Simulation summary

Na3BI6 in C2/m, (112) surface
functional: DFT (r2SCAN)
specific surface energy: 0.1 J/m²

Nb₃Mo₂C in C2/m, #12
functional: DFT (r2SCAN)
formation energy from the elements: -0.3 eV per atom

NaMoSi₂O₆ in P1̄, #2
functional: DFT (r2SCAN)
magnetic moment per atom: 0.0 μB per atom

CdI2-type cobalt dioxide
functional: r2SCAN+U
formation energy from the elements: -0.8 eV per atom

CuMgGe3N5 in C2
functional: DFT (r2SCAN)
D_calc: 5.53 g/cm3
energy above the lowest-energy combination of other phases: 127 meV atom⁻¹
cohesive energy: 4.36 eV per atom

(131)-oriented ScW₂CoB₃ surface in Cmcm, #63
functional: DFT (r2SCAN)
WF: 4.2 eV

Zr2InB2 in P-6m2
functional: DFT (r2SCAN)
magnetic moment per atom: 0.0 μB per atom

AgGaS₂ (silver gallium sulfide) in R3̄m, #166
functional: hybrid DFT (HSE06)
computed direct band gap: 0.91 eV
measured: AgGaS2 (I-42d): band gap = 2.67 eV (powder, UV-visible diffuse reflectance)

Rh₃V₂O₁₀ in P2₁/c, #14
functional: r2SCAN+rVV10
remark: the magnetic order is undecided
largest local moment: 0.24 μB
magnetic polarization J: 0.08 T
Fermi-level spin polarization magnitude: 81 %
magnetic energy difference ΔE = E_other − E_FM (lowest-energy other order): 0.0 meV per magnetic atom

FeAlSb in P3m1, #156
functional: r2SCAN+rVV10
D_calc: 5.42 g/cm3
energy above the lowest-energy combination of other phases: 112 meV atom⁻¹
cohesive energy: 3.90 eV per atom
DOS(E_F): 0.35 per eV per atom

Mg₁₁Ti₄O₁₆ in C2, #5
functional: r2SCAN+U
computed direct band gap: 1.45 eV

(210)-oriented spinel nickel germanate surface
functional: r2SCAN+U
specific surface energy: 1.8 J/m²

SmAgUO₅ in Pbca, #61
functional: DFT (r2SCAN)
formation energy from the elements: -2.9 eV per atom

Fe(SCN)2 in C2/m
functional: hybrid DFT (HSE06)
computed band gap E_g: 3.3 eV

Ir₂SiO₇ in P222₁, #17
functional: r2SCAN+rVV10
D_calc: 7.78 g/cm3
cohesive energy: 5.44 eV per atom
DOS(E_F): 0.376 per eV per atom

TiMo₂N₄ in Cm, #8
functional: DFT (r2SCAN)
D_calc: 6.67 g/cm3
energy above the lowest-energy combination of other phases: 57 meV atom⁻¹
cohesive energy: 5.99 eV per atom
DOS(E_F): 0.05 per eV per atom